At the MACE-MPA-0 (machine-learned potential) level, Ta3TiZn2Si2 (Fmm2) shows a volume of 15 Å³ per atom.
According to PBE+D3(BJ), MoSSe (No. 6) has a volume of 19 Å³ per atom.
According to PBE+D3, AgLi2Sn2 (No. 141) has a volume of 21 Å³ per atom.
According to DFT (PBEsol), Ba2H3NO6 (P-62m) has a volume of 13 Å³ per atom. As measured, it has a volume of 13.09 Å³/atom (150 K, diffraction).
At the PET-OMat-S (machine-learned potential) level, C14 Co2Ta shows a volume of 13 Å³ per atom. Experimentally, Co2Ta (Fd-3m) has a volume of 12.59 Å³/atom (diffraction).
According to PET-OMAD-S (machine-learned potential), GaInO4Zn (No. 160) has a volume of 12 Å³ per atom.
At the PET-OMAD-S+D3(BJ) (machine-learned potential) level, AlAsInP (No. 8) shows a volume of 23 Å³ per atom.
According to r2SCAN meta-GGA, C6Ti5W (No. 12) has a volume of 10 Å³ per atom.
According to DFT (PBE), KSbO3 (R-3) has a volume of 16 Å³ per atom. In experiments on it, the volume is 15.11 Å³/atom (diffraction).
At the PET-MAD-S 1.6 (machine-learned potential) level, Ge2Si2TaTi (No. 5) shows a volume of 15 Å³ per atom.
At the r2SCAN+D4 level, Ga3InSe4 (No. 11) shows a volume of 26 Å³ per atom.
At the MACE-MPA-0 (machine-learned potential) level, HfO8TiV2 (No. 6) shows a volume of 18 Å³ per atom.
According to SevenNet-0 (machine-learned potential), CeO3Sr (No. 156) has a volume of 16 Å³ per atom.
According to rigid-ion Morse (force field), Ge2Li2O5 (No. 37) has a volume of 13 Å³ per atom.
According to rigid-ion Morse (force field), CaCoO6Si2 (No. 15) has a volume of 11 Å³ per atom. Experimentally, it has a volume of 11.09 Å³/atom (diffraction).
At the DFT (PBE) level, CsRb (No. 123) shows a volume of 103 Å³ per atom.
At the MACE-MPA-0 (machine-learned potential) level, CuNiSeTe (No. 160) shows a volume of 18 Å³ per atom.
According to DFT (PBE), Si2TiZr (No. 31) has a volume of 16 Å³ per atom.
According to RPBE, zinc-blende CdO has a volume of 18 Å³ per atom. Experiment gives CdO (Fm-3m) a volume of 12.95 Å³/atom (diffraction).
According to DFT (PBEsol), Cd2GeO8SnZn2 (No. 25) has a volume of 12 Å³ per atom.
At the DFT (PBEsol) level, CoCuSi2 (No. 26) shows a volume of 12 Å³ per atom.
At the r2SCAN meta-GGA level, Hf2N5Ti2Zr (No. 44) shows a volume of 11 Å³ per atom.
At the r2SCAN meta-GGA level, Ga2HgSe4 (No. 5) shows a volume of 26 Å³ per atom.
At the PBE+D3 level, cubic F3MgRb shows a volume of 14 Å³ per atom.